DFT results

orthorhombic ordered Cd0.6Hg0.4Te (Imm2)
functional: BEEF-vdW
remark: without LO-TO splitting
top zone-centre optical mode: 137 1/cm

orthorhombic BaCuSO (Pmmm)
functional: DFT-HSE06
remark: without LO-TO splitting
top zone-centre optical mode: 434 1/cm

orthorhombic Mg2IrRhZn4 (Amm2)
functional: PET-OMAD-S (machine-learned potential)
remark: without LO-TO splitting
top zone-centre optical mode: 297 1/cm

ZnBe2S2Se (C222)
functional: PET-OMAD-S (machine-learned potential)
remark: without LO-TO splitting
top zone-centre optical mode: 591 1/cm

orthorhombic RhAgCu2 (Pmm2)
functional: SevenNet-0 (machine-learned potential)
remark: without LO-TO splitting
top zone-centre optical mode: 218 1/cm

trigonal SrAlGeH (P3m1), biaxial ε∥ = +1%, (10-10) plane
functional: SevenNet-0 (machine-learned potential)
remark: without LO-TO splitting
top zone-centre optical mode: 993 1/cm
lab value: unstrained SrAlGeH (P3m1): highest zone-centre phonon = 1220 cm⁻¹ (powder, FT-IR absorption in a KBr pellet)

Hg2Zn3S2Te3 (R3m)
functional: MACE-MPA-0 (machine-learned potential)
remark: without LO-TO splitting
top zone-centre optical mode: 263 1/cm

cubic VN
functional: GFN1-xTB (tight binding)
remark: without LO-TO splitting
top zone-centre optical mode: 350 1/cm